Computed values

At the CAM-B3LYP level, Sb substituting for As in Tl2CuAsO4 in P21 (1 in 4) shows a calculated widest band gap in the vicinity of the Fermi level of 6.017 eV and a calculated E_LUMO − E_HOMO of 6.017 eV. According to HSE12s, magnesium chromium fluoride (MgCrF6) in P312 (remark: doubtful) has a calculated widest band gap in the vicinity of the Fermi level of 3.975 eV. At the GFN1-xTB (tight binding) level, a neutral Li interstitial in Ge2Si3 in I41 (40-atom cell) shows a calculated widest band gap in the vicinity of the Fermi level of 0.339 eV and a calculated E_LUMO − E_HOMO of 0.000 eV. In the lab, ZnTe (F-43m) shows a band gap of 2.26 eV (298 K). At the evGW0@r2SCAN level, ZnTe (zinc telluride) shows a calculated widest band gap in the vicinity of the Fermi level of 2.486 eV and a calculated E_LUMO − E_HOMO of 2.486 eV. When Al0.40Ga0.60As (alloy, F-43m) is measured, the band gap is 1.92 eV (film, 296 K, band-edge photoluminescence peak energy, composition by AES). According to DFT-HSE06, the Si_{Ga} defect (site 2 of 2) in gallium aluminum arsenide (Ga3Al2As5) in I-4m2 (sublattice concentration 1/9) has a calculated widest band gap in the vicinity of the Fermi level of 1.718 eV and a calculated E_LUMO − E_HOMO of 0.000 eV. Experimentally, undoped LiTaO3 (R3c) has a band gap of 4.7 eV. At the DFT-HSE06 level, the Cd_{Ta} defect in ferroelectric lithium tantalate (sublattice concentration 1/8) shows a calculated widest band gap in the vicinity of the Fermi level of 3.430 eV, a calculated E_LUMO − E_HOMO of 0.000 eV, a total magnetization of the cell of 1 μ_B and a maximum local spin moment of 0.397 μ_B. According to DFT-HSE06, HP3-silicon disulfide has a calculated widest band gap in the vicinity of the Fermi level of 4.278 eV and a calculated E_LUMO − E_HOMO of 4.278 eV. According to SCAN+rVV10, Ca4SeTe3 in Cmmm has a calculated widest band gap in the vicinity of the Fermi level of 1.900 eV and a calculated E_LUMO − E_HOMO of 1.900 eV. In the lab, undoped In2Ge2O7 (C2/m) shows a band gap of 4.43 eV. According to DFT-HSE06, Br substituting for O (4-fold site) in In2Ge2O7 in Fd-3m (1 in 28) has a calculated widest band gap in the vicinity of the Fermi level of 2.484 eV and a calculated E_LUMO − E_HOMO of 0.000 eV. Measurements on Cd0.25Zn0.75S (alloy, P63mc) find a band gap of 3.2 eV (film, optical absorption). At the DFT-HSE06 level, As substituting for S (next to 2 Cd and 2 Zn) in CdZn3S4 in P-4m2 (6.25% As) shows a calculated widest band gap in the vicinity of the Fermi level of 1.884 eV and a calculated E_LUMO − E_HOMO of 0.000 eV. As measured, CuGaO2 (R-3m) has a band gap of 2.55 eV (powder, optical absorption). According to DFT (LDA), delafossite CuGaO2 in R-3m has a calculated widest band gap in the vicinity of the Fermi level of 1.166 eV and a calculated E_LUMO − E_HOMO of 1.166 eV. According to DFT-HSE06, the P_{Se} defect in cesium chromium selenide (CsCrSe2) in R-3m (sublattice concentration 1/14) (remark: doubtful) has a calculated widest band gap in the vicinity of the Fermi level of 0.704 eV. According to HSE12, the As_{S} defect in K2Na2SSe in P4mm (sublattice concentration 1/4) has a calculated widest band gap in the vicinity of the Fermi level of 1.773 eV, a calculated E_LUMO − E_HOMO of 0.000 eV and a total magnetization of the cell of 1 μ_B. At the evGW0@PBEsol level, stannite-type CuZn2InS4 shows a calculated widest band gap in the vicinity of the Fermi level of 1.596 eV and a calculated E_LUMO − E_HOMO of 1.596 eV. At the DFT-HSE06 level, Ag2HgSnSe2Te2 in C2 shows a calculated widest band gap in the vicinity of the Fermi level of 0.402 eV and a calculated E_LUMO − E_HOMO of 0.402 eV. According to DFT-HSE06, a neutral Cs vacancy in Cs2CuAuCl2Br4 in I4/mmm (30-atom cell) has a calculated widest band gap in the vicinity of the Fermi level of 1.675 eV, a calculated E_LUMO − E_HOMO of 0.000 eV and a maximum local spin moment of 0.397 μ_B. At the revTPSS level, the As_{O} defect (site 1 of 4) in MgNiP2O7 in C2 (sublattice concentration 1/21) (remark: doubtful) shows a calculated widest band gap in the vicinity of the Fermi level of 1.498 eV. At the sX-LDA level, scandium gallium aluminum nitride (Sc2Ga3Al3N8) in Pm shows a calculated widest band gap in the vicinity of the Fermi level of 3.683 eV and a calculated E_LUMO − E_HOMO of 3.683 eV. According to SG4, the neutral V_{O} defect (2-fold site) in calcium bismuth zirconium oxide (CaBi2ZrO6) in R3 (30-site supercell) has a calculated widest band gap in the vicinity of the Fermi level of 1.277 eV and a calculated E_LUMO − E_HOMO of 1.277 eV. According to DFT-PBEsol, the neutral V_{N} defect (site 4 of 4) in yttrium scandium aluminum nitride (YSc4AlN6) in P2/m (24-site supercell) has a calculated widest band gap in the vicinity of the Fermi level of 0.401 eV and a calculated E_LUMO − E_HOMO of 0.000 eV. As measured, undoped Ta2O5 (phase not stated) has a band gap of 4.0 eV (approximate). At the DFT-PBEsol level, Ru substituting for Ta in Ta2O5 in Cmmm (1 in 8) (remark: doubtful) shows a calculated widest band gap in the vicinity of the Fermi level of 0.712 eV. At the r2SCAN0 level, the neutral F_{i} defect in K2IrF6 (potassium hexafluoroiridate(IV)) in P-3m1 (27-site supercell) (remark: doubtful) shows a calculated widest band gap in the vicinity of the Fermi level of 3.434 eV. According to DFT-r2SCAN, the neutral Zn_{Cd} defect in Cd2Zn3SSe4 in C2 (40-site supercell) has a calculated widest band gap in the vicinity of the Fermi level of 1.560 eV and a calculated E_LUMO − E_HOMO of 1.560 eV. At the DFT-HSE06 level, the neutral I_{i} defect in RbFeO6I in P312 (27-site supercell) (remark: doubtful: the moment doesn't fit the electron count, so bands are partly filled on this k-mesh) shows a calculated widest band gap in the vicinity of the Fermi level of 0.953 eV, a calculated E_LUMO − E_HOMO of 0.000 eV, a total magnetization of the cell of 6 μ_B and a maximum local spin moment of 1.891 μ_B. At the AM05 level, In3Al3P5As in P1 shows a calculated widest band gap in the vicinity of the Fermi level of 1.503 eV and a calculated E_LUMO − E_HOMO of 1.503 eV. At the r2SCAN-L level, the Sb_{Bi} defect in bismuth indium manganese oxide (BiInMn2O6) in R3 (sublattice concentration 1/4) shows a calculated widest band gap in the vicinity of the Fermi level of 0.335 eV and a calculated E_LUMO − E_HOMO of 0.335 eV. At the B1WC level, cesium potassium iridium fluoride (Cs2KIrF6) in Fm-3m shows a calculated widest band gap in the vicinity of the Fermi level of 4.311 eV and a calculated E_LUMO − E_HOMO of 4.311 eV. According to DFT-HSE06, Lu substituting for Pt in half-Heusler TiPtGe in F-43m (25% Lu) (remark: doubtful: the cell's symmetry or starting geometry may have kept it from a lower structure) has a calculated widest band gap in the vicinity of the Fermi level of 0.498 eV, a calculated E_LUMO − E_HOMO of 0.000 eV, a total magnetization of the cell of 0.998 μ_B and a maximum local spin moment of 0.187 μ_B. According to HISS, the Si_{O} defect (3-fold site) in orthorhombic calcium zirconate in Pnma (sublattice concentration 1/24) has a calculated widest band gap in the vicinity of the Fermi level of 2.584 eV, a calculated E_LUMO − E_HOMO of 1.851 eV, a total magnetization of the cell of 2 μ_B and a maximum local spin moment of 0.788 μ_B. Experiment gives undoped LiNbO3 (R3c) an optical gap of 3.8 eV (single crystal, approximate, absorption edge at 330 nm). According to DFT-HSE06, the Pd_{Li} defect in rhombohedral lithium niobate in R3c (sublattice concentration 1/14) (remark: doubtful) has a calculated widest band gap in the vicinity of the Fermi level of 2.116 eV. At the DFT-HSE06 level, the neutral V_{Sc} defect (site 4 of 6) in scandium indium aluminum nitride (Sc6InAlN8) in Cm (32-site supercell) shows a calculated widest band gap in the vicinity of the Fermi level of 1.738 eV and a calculated E_LUMO − E_HOMO of 0.000 eV. At the r2SCAN+rVV10 level, hafnium platinum sulfide (Hf3PtS8) in P-3m1 shows a calculated widest band gap in the vicinity of the Fermi level of 1.060 eV and a calculated E_LUMO − E_HOMO of 1.060 eV.